* Zr3HfS8 (space group #115): vdW-DF-cx hole mass (harmonic mean over directions) 0.369 m_e
* indium(III) telluride (In2Te3), sheet: HSE06+D3(BJ) computed band gap 1.37 eV
* SnMo2TaSe3S5 (space group #156): r2SCAN computed band gap 0.00 eV
* silica (SiO2) (space group #63), -0.5% biaxial strain parallel to (100): HSE06@PBE computed smallest direct gap 7.263 eV; vs measured: unstrained SiO2 (P42/mnm): optical gap = 8.75 eV (single crystal, 290 K, optical absorption threshold)